{"formula": "MnIrSn", "sg": "F-43m", "xc": "DFT (PBEsol)", "net magnetization [μB/atom]": 1.12}
{"formula": "CaGa2As2O7", "sg": "#155", "case": "neutral arsenic vacancy, 36-site supercell, all Δμ = 0 relative to the elemental phases", "xc": "r2SCAN+D4", "defect formation enthalpy ΔHf [eV]": 7.95}
{"formula": "Cs3K2AuAs2", "sg": "#166", "xc": "DFT (PBEsol)", "remark": "without LO-TO splitting", "ω_max(Γ) [cm-1]": 189}
{"formula": "Hf2TiN3", "sg": "#11", "case": "sulfur incorporated on the nitrogen sublattice (next to 5 Hf and 1 Ti), 1-in-12 replacement", "xc": "DFT (PBEsol)", "remark": "doubtful: two programs disagree under PBEsol", "substitution energy [eV]": 2.94}
{"formula": "RbMgCrF6", "sg": "P312", "case": "K substituting for Rb, 25% K", "xc": "DFT (PBEsol)", "calculated largest energy gap near the Fermi level [eV]": 2.352, "calculated E_LUMO − E_HOMO [eV]": 2.352}
{"formula": "InGaS3", "sg": "P61", "xc": "HSE06 hybrid DFT", "calculated largest energy gap near the Fermi level [eV]": 3.208, "calculated E_LUMO − E_HOMO [eV]": 3.208, "lab value": "band gap 2.73 eV (imaging spectroscopic ellipsometry)"}
{"formula": "Y2Ni4SnGe3", "sg": "#115", "case": "neutral germanium interstitial, periodic cell with 30 atoms", "xc": "r2SCAN meta-GGA", "mean density of states in a window of roughly ±0.4 eV centred on EF [states/eV per atom]": 0.500}
{"formula": "delta-AuSn", "sg": "P63/mmc", "case": "Re substituting for Sn, 1 in 16", "xc": "HSE06 hybrid DFT", "remark": "doubtful", "total spin magnetic moment of the cell [Bohr magnetons]": 4.639}
{"formula": "CsNa2TaS4", "sg": "#121", "case": "cadmium incorporated on the sodium sublattice, 1-in-8 replacement", "xc": "r2SCAN meta-GGA", "total spin magnetic moment of the cell [Bohr magnetons]": 1, "highest spin moment of any atom [Bohr magnetons]": 0.189}
{"formula": "EuRh2Ge2", "sg": "#139", "xc": "DFT (PBEsol)", "average volume per atom [Å³/atom]": 17.8}
{"formula": "BaAg4As2", "sg": "#136", "case": "selenium incorporated on the arsenic sublattice, 1-in-8 replacement", "xc": "r2SCAN meta-GGA", "substitution energy [eV]": -0.81}
{"formula": "Ca4MgGa3", "sg": "#123", "case": "germanium incorporated on the gallium sublattice (site 1 of 3), 1-in-12 replacement", "xc": "MACE-MPA-0 (machine-learned potential)", "substitution energy [eV]": -0.21}
{"formula": "CuAgAl2O4", "sg": "P2/m", "xc": "DD-PBE0", "calculated E_gap [eV]": 3.24}
{"formula": "CsI2Br", "sg": "Pnma", "case": "(001) surface, 14.5 Å film", "xc": "HSEsol", "ionization potential (IP) [eV]": 6.73}
{"formula": "CdInPS(11-20)", "sg": "#160", "case": "film 8.3 angstroms in thickness", "xc": "HSE06 hybrid DFT", "calculated minimum direct band gap [eV]": 2.346}
{"formula": "BaSrGa4O8", "sg": "#162", "case": "neutral oxygen vacancy (2-fold site), periodic cell with 42 atoms", "xc": "PBE0", "calculated largest energy gap near the Fermi level [eV]": 4.468, "calculated E_LUMO − E_HOMO [eV]": 4.468}
{"formula": "In5Ga3Te8", "sg": "#139", "case": "neutral hydrogen interstitial defect, periodic cell with 32 atoms", "xc": "r2SCAN meta-GGA", "mean density of states in a window of roughly ±0.4 eV centred on EF [states/eV per atom]": 0.364}
{"formula": "BiGaO3", "sg": "Pcca", "case": "As substituting for Bi, 1 in 8", "xc": "r2SCAN meta-GGA", "calculated largest energy gap near the Fermi level [eV]": 2.400, "calculated E_LUMO − E_HOMO [eV]": 2.400}
{"formula": "VO2", "sg": "#74", "xc": "HSE03", "total spin magnetic moment of the cell [Bohr magnetons]": 8, "highest spin moment of any atom [Bohr magnetons]": 0.901}
{"formula": "Hf2Nb3C5", "sg": "#12", "case": "zirconium incorporated on the niobium sublattice (site 2 of 2), 1-in-9 replacement", "xc": "HSE06 hybrid DFT", "mean density of states in a window of roughly ±0.4 eV centred on EF [states/eV per atom]": 0.230}
{"formula": "M-YTaO4", "sg": "C2/c", "xc": "HSE06 hybrid DFT", "calculated largest energy gap near the Fermi level [eV]": 5.736, "calculated E_LUMO − E_HOMO [eV]": 5.736, "lab value": "band gap 5.0 eV (transmittance)"}
{"formula": "β-MoB2", "case": "vanadium incorporated on the molybdenum sublattice, 1-in-8 replacement", "xc": "PET-OMat-S (machine-learned potential)", "substitution energy [eV]": -0.57}
{"formula": "Nb6CuAsP", "sg": "#174", "xc": "DFT-LDA", "mean density of states in a window of roughly ±0.4 eV centred on EF [states/eV per atom]": 0.769}
{"formula": "InGa2AsSb2(010)", "sg": "#8", "case": "film 8.6 angstroms in thickness", "xc": "DFT (PBEsol)", "ionization potential (IP) [eV]": 4.67}
{"formula": "Ti6RhCu", "sg": "I4/mmm", "case": "(100) surface, 10.6 Å film", "xc": "r2SCAN+SOC", "work function Φ [eV]": 4.06}
{"formula": "SrMgZn2F8", "sg": "Cmmm", "case": "(100) surface, 10.1 Å film", "xc": "WC", "remark": "doubtful: it includes the strain energy of another functional's geometry", "surface energy [J m-2]": 0.65}
{"formula": "AlB2", "sg": "P6/mmm", "xc": "HISS", "mean density of states in a window of roughly ±0.4 eV centred on EF [states/eV per atom]": 0.105}
{"formula": "Ag2Cr2SiS6", "sg": "#12", "case": "iodine incorporated on the sulfur sublattice (3-fold site), 1-in-18 replacement", "xc": "r2SCAN meta-GGA", "remark": "not the ground state", "total spin magnetic moment of the cell [Bohr magnetons]": 17, "highest spin moment of any atom [Bohr magnetons]": 2.771}
{"formula": "MgTiNi2Sb2", "sg": "#122", "case": "cobalt incorporated on the nickel sublattice, 1-in-8 replacement", "xc": "DFT-LDA", "remark": "doubtful: it includes the strain energy of another functional's geometry", "substitution energy [eV]": 0.44}
{"formula": "CuRhSiS4", "sg": "#74", "xc": "r2SCAN meta-GGA", "lattice parameter along the a axis [Å]": 6.839, "unit cell dimension b [Å]": 6.992, "length of lattice vector c [Å]": 9.654}
{"formula": "Pb8SSe6Te", "sg": "#65", "case": "neutral tellurium antisite on the lead site (next to 6 Se), periodic cell with 32 atoms", "xc": "DFT (PBEsol)", "calculated E_LUMO − E_HOMO [eV]": 0.000}
{"formula": "lukechangite-(Ce) (Na3Ce2C4O12F)", "xc": "HSE06 hybrid DFT", "highest spin moment of any atom [Bohr magnetons]": 0.941}